Calculated properties

We ran r2SCAN on Ti7Rh6 (space group R-3m) and found that its mean atomic volume is 15 Å3/atom. When Pb2Zn2SeTe3 (space group P-4m2) is calculated with PET-OMAD-S (machine-learned potential), the mean atomic volume is 34 Å3/atom. When V5W3Pd4 (space group I4mm) (ordered I4mm structure with 50% unlike-atom pairs) is calculated with PET-OMat-S (machine-learned potential), the mean atomic volume is 15 Å3/atom. We ran PBEsol on U3Si (space group I4/mcm) and found that its mean atomic volume is 18 Å3/atom. When it is measured, the volume is 19.77 Å³/atom (diffraction). We ran vdW-DF3-opt2 on C5H5Br2N (space group Pca21) (at 1.5 GPa) and found that its mean atomic volume is 12 Å3/atom. In the lab, C5H5Br2N (Pca21) at ambient pressure shows a volume of 13.59 Å³/atom (293 K, diffraction). When Ba9Te2SeC9 (space group P-62m) is calculated with PBEsol, the mean atomic volume is 27 Å3/atom. When La2PdAs2 (space group P63/mmc) is calculated with r2SCAN, the mean atomic volume is 25 Å3/atom. When CuNbO3 (space group C2/m) is calculated with PBEsol, the mean atomic volume is 14 Å3/atom. In experiments on it, the volume is 13.54 Å³/atom (diffraction). We ran HSE06 on Mn4GeC2As (space group P-6m2) (remark: doubtful) and found that its mean atomic volume is 13 Å3/atom. We ran PET-OMat-S (machine-learned potential) on cubic double perovskite Sr2AlNbO6 (under biaxial strain of -1.5% in the (001) plane) and found that its mean atomic volume is 12 Å3/atom. We ran HSE06 on Mo2RuTe4 (space group P-1) and found that its mean atomic volume is 25 Å3/atom. When LaPtPO (space group P4/nmm) is calculated with AM05, the mean atomic volume is 18 Å3/atom. When TiNiAl6 (space group C2) is calculated with r²SCAN+rVV10, the mean atomic volume is 15 Å3/atom. We ran PBEsol on SrNiO3 (space group P63mc) and found that its mean atomic volume is 12 Å3/atom. When MgZrF6 (space group P4/mmm) (under biaxial strain of +2.4% in the (001) plane) is calculated with HSE06, the mean atomic volume is 18 Å3/atom. We ran r²SCAN+D3(BJ) on HfZr2S2Te4 (space group Cm) (+1.2% biaxial strain in the (001) plane) and found that its mean atomic volume is 29 Å3/atom.